Computed values

## rocksalt cesium hydride [Fm-3m, no. 225]
B3LYP results
mean atomic volume: 34.6 Å3/atom
observed: volume 32.40 Å³/atom (diffraction)

## tetragonal cobalt fluoride [P42/mnm, no. 136]
rev-vdW-DF2 results
shear modulus (isotropic average): 33.0 GPa
Young's modulus of a randomly oriented polycrystal: 89.9 GPa
aggregate Poisson's ratio: 0.363
elastic stiffness c11: 124 GPa
elastic stiffness c12: 104 GPa
elastic stiffness c13: 88.7 GPa
observed: shear modulus 39.22 GPa (rutile, 298 K, Hill average from single-crystal elastic constants, resonance), Poisson's ratio 0.347 (rutile, 298 K, Hill average from single-crystal elastic constants, ultrasonic pulse)

## LiH [Fm-3m], on the r2SCAN structure
r²SCANh results
calculated Eg: 4.21 eV

## triclinic BiAgP2S6 [P-1, no. 2]
rev-vdW-DF2 results
lattice parameter along the a axis: 6.417 Å
cell parameter along the b axis: 7.181 Å
unit-cell parameter c: 9.600 Å
interaxial angle alpha: 92.23 degrees
β angle: 91.43 degrees
interaxial angle gamma: 95.41 degrees
observed: a = 6.383, b = 7.144, c = 9.537 Å (single crystal, 298 K, single-crystal X-ray diffraction, on the paper's own axes)